DFT results

A neutral Hf interstitial in hexagonal HfMoN2 (P-6m2) (supercell size: 32 atoms, reference: pure elements) was studied in DFT (PBEsol), where its formation enthalpy equals 3.6 eV. orthorhombic Pt2Co3Cu3 (C222) was studied in PBEsol+DMFT, where its largest paramagnetic-state d-shell local moment at long times equals 1.430 μ_B, its largest instantaneous d-shell moment m_inst equals 1.806 μ_B and its quasiparticle mass enhancement factor m*/m_b equals 3.159. A neutral Te-on-S antisite (site 1 of 3) in Ga4TeS3 (P3m1) (32-atom cell) was studied in r²SCAN+D3(BJ), where its mean outward NN displacement Δr around the defect equals 0.109 Å and its largest displacement of a host atom equals 0.115 Å. As measured, undoped Tl2Hg3Se4 (C2/c) has an optical gap of 1.57 eV (at an unstated temperature). A substitutional As impurity at the Se site (site 1 of 2) in monoclinic Tl2Hg3Se4 (C2/c) (site fraction 1/16) was studied in hybrid DFT (HSE06), where its calculated largest gap near E_F equals 1.359 eV and its calculated electronic gap between occupied and empty levels equals 0.000 eV. A substitutional Al impurity at the Fe site in L12 FePd3 (12.5% Al doping) was studied in DFT (PBEsol), where its N(E) within ~0.4 eV of E_F equals 0.956 states/eV per atom, its spin polarization near the Fermi level equals -40.64 %, its net magnetic moment of the simulation cell (spin only) equals 30 μ_B and its maximum spin magnetic moment on a single atom equals 3.318 μ_B. The (101) surface of Ta5RhPt4 (P4/mmm) (11.1 Å film) was studied in EV93, where its N(E) within ~0.2 eV of E_F equals 0.902 states/eV per atom. Within hybrid DFT (HSE06), a (100)-oriented tetragonal Sn2HgS3 surface (I4/mmm) (film thickness 8.1 Å) (remark: doubtful: it includes the strain energy of another functional's geometry) is found to have a surface energy σ of -0.1 J m⁻². Fe4CoGa (Cm) was studied in hybrid DFT (HSE06), where its N(E) within ~0.4 eV of E_F equals 0.287 states/eV per atom, its spin polarization near the Fermi level equals -17.00 % and its maximum spin magnetic moment on a single atom equals 3.125 μ_B. Within hybrid DFT (HSE06), o-MAX TiMo2AlC2 is found to have a N(E) within ~0.4 eV of E_F of 0.347 states/eV per atom. Within MACE-MPA-0 (machine-learned potential), tetragonal Co3Pt5 (P4/mmm) (remark: without LO-TO splitting) is found to have an ω_max(Γ) of 222 cm-1. a (100)-oriented tetragonal PdAu2In surface (I-4m2) (film thickness 10.3 Å) was studied in r²SCAN+D3(BJ), where its WF equals 4.7 eV. Within SG4, a (11-20)-oriented hexagonal AgNiS2 surface (P6_3/mmc) (film thickness 6.6 Å) (remark: doubtful: it includes the strain energy of another functional's geometry) is found to have a surface energy σ of 0.6 J m⁻². Within DFT (PBEsol), a (100)-oriented orthorhombic CdHg2SeTe2 surface (Imm2) (film thickness 11.3 Å) is found to have an ionisation energy of 5.0 eV. A substitutional Ge impurity at the Al site in D03-ordered Fe3Al (site fraction 1/8) was studied in DFT (LDA) (remark: doubtful), where its net magnetic moment of the simulation cell (spin only) equals 45.96 μ_B. Within HSE06+D3, a sheet of Mo2SSeTe2 (Cm) (3 layers) (remark: doubtful) is found to have an ionisation energy of 5.5 eV. A neutral Ni interstitial in tetragonal La2Ni3Zn5 (P-4m2) (supercell size: 30 atoms, reference: pure elements) was studied in r²SCAN+rVV10, where its formation enthalpy equals 0.2 eV.